Computed values

Task: estimate the r2SCAN+D3 result for KSb (P2$_{1}$/c).
Answer: E$_{form}$ -0.6 eV/atom
In the lab, it shows a formation enthalpy of -82.42 kJ/mol (298.15 K, National Bureau of Standards selected value).

Q: What does r2SCAN+rVV10 give for SnF$_{4}$ (I4/mmm)?
A: The D$_{calc}$ is 5.11 g cm⁻³, the energy relative to competing phases is -556 meV/atom and the atomisation energy per atom is 4.08 eV/atom.
Experiment gives SnF4 (I4/mmm) a density of 4.78 g/cm³ (292 K) and a cohesive energy of 3.69 eV per atom (heats of formation).

Q: What does DFT (r2SCAN) give for VBaS$_{3}$ (P2$_{1}$/c)?
A: The total magnetic moment per atom is 0.4 μ_B/atom.

Task: estimate the hybrid DFT (HSE06) result for SnCdNa$_{2}$Te$_{4}$ (I$\bar{4}$).
Answer: calculated E$_{g}$ 1.9 eV

Q: What does DFT (r2SCAN) give for Mn$_{2}$MgF$_{6}$ (C2/m)?
A: The E$_{form}$ is -3.2 eV/atom.

Q: What does optB86b-vdW give for PtTeI$_{8}$ (C2)?
A: The D$_{calc}$ is 5.93 g cm⁻³.

Task: estimate the DFT (r2SCAN) result for SnPt$_{2}$YSi (P4/nmm).
Answer: E$_{form}$ -1.0 eV/atom

Q: What does DFT (r2SCAN) give for Mn$_{4}$YB$_{4}$ (P4$_{2}$/nmc)?
A: The E$_{form}$ is -0.3 eV/atom.

Task: estimate the DFT-PBE result for Ta$_{2}$CaO$_{6}$ (C2/m) (nonmagnetic calculation).
Answer: D$_{calc}$ 6.49 g cm⁻³ and atomisation energy per atom 7.09 eV/atom

Task: estimate the DFT (r2SCAN) result for GdFeO3-type TiLaO$_{3}$.
Answer: D$_{calc}$ 6.27 g cm⁻³, energy relative to competing phases -18 meV/atom, atomisation energy per atom 6.95 eV/atom and electronic DOS g(E$_{F}$) 0.09 per eV per atom

Q: What does hybrid DFT (HSE06) give for HfY$_{2}$CaO$_{6}$ (R3)?
A: The calculated E$_{g}$ is 6.2 eV.

Q: What does r2SCAN+rVV10 give for K2Pt (Fm-3m)?
A: The total magnetic moment per atom is 0.0 μ_B/atom.

Q: What does DFT (r2SCAN) give for VFe$_{2}$O$_{4}$ (P2/m)?
A: The D$_{calc}$ is 5.28 g cm⁻³, the energy relative to competing phases is 161 meV/atom, the atomisation energy per atom is 5.44 eV/atom and the electronic DOS g(E$_{F}$) is 0.34 per eV per atom.

Task: estimate the DFT-PBE result for Ta$_{2}$CTe$_{2}$ (P$\bar{3}$m1).
Answer: D$_{calc}$ 9.91 g cm⁻³, atomisation energy per atom 6.27 eV/atom and electronic DOS g(E$_{F}$) 0.20 per eV per atom

Q: What does DFT-PBE give for Sc$_{2}$BeMgO$_{5}$ (P2/m)?
A: The total magnetic moment per atom is 0.0 μ_B/atom.

Q: What does hybrid DFT (HSE06) give for 1T-HfS$_{2}$?
A: The calculated E$_{g}$ is 1.9 eV.
As measured, it has a band gap of 2.0 eV (indirect).

Task: estimate the DFT-PBE result for Yb$_{7}$Na$_{2}$As$_{6}$ (R$\bar{3}$).
Answer: cell volume per atom 26 Å³ per atom

Q: What does DFT (r2SCAN) give for Ta4Ir3Pd (P4/mmm)?
A: The D$_{calc}$ is 18.36 g cm⁻³, the atomisation energy per atom is 7.72 eV/atom and the electronic DOS g(E$_{F}$) is 0.68 per eV per atom.

Task: estimate the DFT (r2SCAN) result for Na4FeOF4 (I4/mmm).
Answer: E$_{form}$ -2.5 eV/atom

Q: What does r2SCAN+U give for FeKO$_{2}$ (P6$_{3}$22)?
A: The maximum local magnetic moment is 3.63 μB, the μ$_{0M}$ is 0.00 T and the energy gain of the FM state over the most stable alternative spin configuration is -388.4 meV per magnetic atom.
As measured, FeKO2 (Pbca) has an ordered moment of 3.91 μB (for Fe, neutron powder diffraction).

Q: What does DFT (r2SCAN) give for AlPt$_{2}$USi (P4/nmm)?
A: The maximum local magnetic moment is 2.41 μB, the μ$_{0M}$ is 0.00 T, the absolute DOS spin polarization at E$_{F}$ is 0.0 % and the energy gain of the FM state over the most stable alternative spin configuration is -17 meV per magnetic atom.

Q: What does DFT (r2SCAN) give for HgCu$_{3}$S$_{3}$ (Pm)?
A: The cell volume per atom is 20 Å³ per atom.

Task: estimate the DFT-PBE result for brownmillerite In$_{2}$Sr$_{2}$O$_{5}$.
Answer: calculated minimum direct energy gap 1.00 eV

Q: What does r2SCAN+rVV10 give for Mg$_{38}$O$_{38}$S$_{3}$ (P2)?
A: The D$_{calc}$ is 3.45 g cm⁻³, the energy relative to competing phases is 30 meV/atom and the atomisation energy per atom is 5.24 eV/atom.